First-principles data

With HSE06, we obtain for Sr3MnTi2O9 in P-3m1, no. 164 a max. abs. magnetic moment per Mn atom (within atomic spheres) of 2.58 Bohr magnetons.
With HSE06, we obtain for NiCo2SiO4 in Cm, no. 8 a max. abs. magnetic moment per Co atom (within atomic spheres) of 2.41 Bohr magnetons and a max. abs. magnetic moment per Ni atom (within atomic spheres) of 0.89 Bohr magnetons.
Calculations on nickel(II) tungstate in C2/m, no. 12 with HSE06 yield a max. abs. magnetic moment per Ni atom (within atomic spheres) of 1.72 Bohr magnetons. In experiments on NiWO4 (P2/c), the ordered moment is 2.25 μB (single crystal, for Ni, single-crystal neutron diffraction).
Calculations on CrGe2F6 in C2/c with HSE06 yield a max. abs. magnetic moment per Cr atom (within atomic spheres) of 3.12 Bohr magnetons.
Calculations on Cu8O8(NO3) in Fmm2, no. 42 with HSE06 yield a max. abs. magnetic moment per Cu atom (within atomic spheres) of 0.73 Bohr magnetons and a max. abs. magnetic moment per O atom (within atomic spheres) of 0.16 Bohr magnetons.
With HSE06, we obtain for MgCoO2 in P21/m a max. abs. magnetic moment per Co atom (within atomic spheres) of 2.62 Bohr magnetons and a max. abs. magnetic moment per O atom (within atomic spheres) of 0.12 Bohr magnetons.
With HSE06, we obtain for NaCe2Se4 in I-42d, no. 122 a max. abs. magnetic moment per Ce atom (within atomic spheres) of 0.89 Bohr magnetons and a max. abs. magnetic moment per Se atom (within atomic spheres) of 0.12 Bohr magnetons.
With HSE06, we obtain for RbPaVO5 in C2/c, no. 15 a max. abs. magnetic moment per V atom (within atomic spheres) of 0.72 Bohr magnetons.
With HSE06, we obtain for Na3Ca2PdO6 in C2/m, no. 12 a max. abs. magnetic moment per Pd atom (within atomic spheres) of 0.40 Bohr magnetons and a max. abs. magnetic moment per O atom (within atomic spheres) of 0.17 Bohr magnetons.
With HSE06, we obtain for Co2Ti3Sb(PO4)6 in P1, no. 1 a max. abs. magnetic moment per Co atom (within atomic spheres) of 2.69 Bohr magnetons and a max. abs. magnetic moment per Ti atom (within atomic spheres) of 0.70 Bohr magnetons.
With HSE06, we obtain for NiGa2Cl8 in C2/c a max. abs. magnetic moment per Ni atom (within atomic spheres) of 1.69 Bohr magnetons.
Calculations on RaFe2F7 in P-1, no. 2 with HSE06 yield a max. abs. magnetic moment per Fe atom (within atomic spheres) of 4.05 Bohr magnetons and a max. abs. magnetic moment per F atom (within atomic spheres) of 0.12 Bohr magnetons.
Calculations on Ca2B8O15 in P-1, no. 2 with HSE06 yield a max. abs. magnetic moment per O atom (within atomic spheres) of 0.55 Bohr magnetons.
With HSE06, we obtain for PdAsO4 in Pnc2, no. 30 a max. abs. magnetic moment per Pd atom (within atomic spheres) of 0.57 Bohr magnetons.
Calculations on KAmW4O12 in P4/mmm, no. 123 with HSE06 yield a max. abs. magnetic moment per Am atom (within atomic spheres) of 6.17 Bohr magnetons.
With HSE06, we obtain for RbNiPdF6 in C2 a max. abs. magnetic moment per Ni atom (within atomic spheres) of 1.75 Bohr magnetons, a max. abs. magnetic moment per Pd atom (within atomic spheres) of 0.62 Bohr magnetons and a max. abs. magnetic moment per F atom (within atomic spheres) of 0.15 Bohr magnetons.